PET-MAD-S 1.6 (machine-learned potential) run on TiZrSe2Te2, sheet, biaxially strained in plane by +3% finished: lowest optical phonon at the zone centre (negative if imaginary) = 41.50 cm⁻¹
PBE run on GaInCu2Se4 in I-4, (001) plane strained biaxially by +1% finished: volume = 24.3 Å³/atom
HSE03 run on molybdenum diselenide, sheet (remark: doubtful: this k-mesh is coarse for a metal) finished: work function = 4.54 eV
PBEsol run on L12 SnPd3, fixed Pd3Ga cell (remark: doubtful) finished: density of states within about 0.2 eV of the Fermi level = 0.224 states/eV per atom
LDA run on Sn2OH2 in C2/m finished: volume = 14.9 Å³/atom
PBE+D3(BJ) run on TiHfSSe3 in P3m1, uniaxial strain ∥ [11-20]: +1.5% finished: lattice constant a = 3.582 Å, lattice constant c = 11.76 Å, density = 6.238 g/cm³, mean distance to the nearest neighbour = 2.559 Å, shortest distance from Hf to its first shell of neighbours = 2.518 Å, longest distance from Hf to its first shell of neighbours = 2.662 Å
PBEsol run on LiTaF3 in R-3, on the lattice of LiVF3 finished: computed smallest direct gap = 0.304 eV
PBEsol run on CuSbF4 in Cmmm, pressurized to 12 GPa finished: lattice constant a = 6.300 Å, lattice constant b = 6.580 Å, lattice constant c = 3.732 Å, density = 5.609 g/cm³, mean distance to the nearest neighbour = 2.003 Å
PBEsol run on cubic mercury telluride in F-43m finished: volume = 35.6 Å³/atom; vs expt.: volume = 33.85 Å³/atom (diffraction)
PBE run on HZO in P-4m2, pressurized to 4 GPa finished: lowest optical phonon at the zone centre (negative if imaginary) = 85.46 cm⁻¹
vdW-DF run on vanadium disulfide, sheet (remark: doubtful) finished: net magnetic moment = 0.31 μB/atom
PBE run on KScRu2O6 in P4/mmm finished: volume = 11.8 Å³/atom